formula, space group, method, remark, result, lab value
AuCrS2, R-3m, r2SCAN, -, largest atomic moment 2.74 μB; magnetisation 0.00 T; lead of parallel spins over the best other order -5 meV per magnetic atom, -
crichtonite-type BaMn3O38Ti18, -, r2SCAN+U, the magnetic order is undecided, largest atomic moment 4.29 μB; magnetisation 0.19 T; lead of parallel spins over the best other order -4 meV per magnetic atom, -
B3FeTa, Cmcm, r2SCAN, -, largest atomic moment 1.70 μB; magnetisation 0.00 T; size of the spin polarisation at Fermi level 0.00 %; lead of parallel spins over the best other order -61 meV per magnetic atom, -
double perovskite CuO6Sr2Te, -, r2SCAN, the magnetic order is undecided, largest atomic moment 0.69 μB; magnetisation 0.09 T; lead of parallel spins over the best other order 0.0 meV per magnetic atom, "ordered moment 0.69 μB (for Cu, at 1.5 K, by neutron diffraction)"
LiMnO2, Pmmn, r2SCAN+U, -, largest atomic moment 3.27 μB; magnetisation 0.00 T; lead of parallel spins over the best other order -93 meV per magnetic atom, "ordered moment 3.69 μB (for Mn, at 11 K, by neutron diffraction, on a powder)"
La5O13Si3, P6_3/m, r2SCAN, -, largest atomic moment 0.17 μB; magnetisation 0.00 T; lead of parallel spins over the best other order -2 meV per magnetic atom, -
Fe8TaZr3, R3m, r2SCAN, -, largest atomic moment 2.49 μB; magnetisation 0.98 T; size of the spin polarisation at Fermi level 9 %; lead of parallel spins over the best other order 91 meV per magnetic atom, -
ordered Ta0.5Nb0.5WS4, Pmm2, HSE06, -, largest atomic moment 0.16 μB; magnetisation 0.00 T, -
ordered Ba0.2Sr0.8, R-3m, r2SCAN, -, largest atomic moment 0.33 μB; magnetisation 0.05 T; size of the spin polarisation at Fermi level 27 %, -
CoCs2O4Si, Cmc2_1, r2SCAN+U, -, largest atomic moment 2.47 μB; magnetisation 0.00 T; lead of parallel spins over the best other order -2 meV per magnetic atom, -
HfVO4, C2/m, r2SCAN, the magnetic order is undecided, largest atomic moment 0.72 μB; magnetisation 0.00 T; lead of parallel spins over the best other order 0.0 meV per magnetic atom, -
CrCsF6Ni, Imma, r2SCAN+U, the magnetic order is undecided, largest atomic moment 2.39 μB; magnetisation 0.00 T; lead of parallel spins over the best other order -6 meV per magnetic atom, -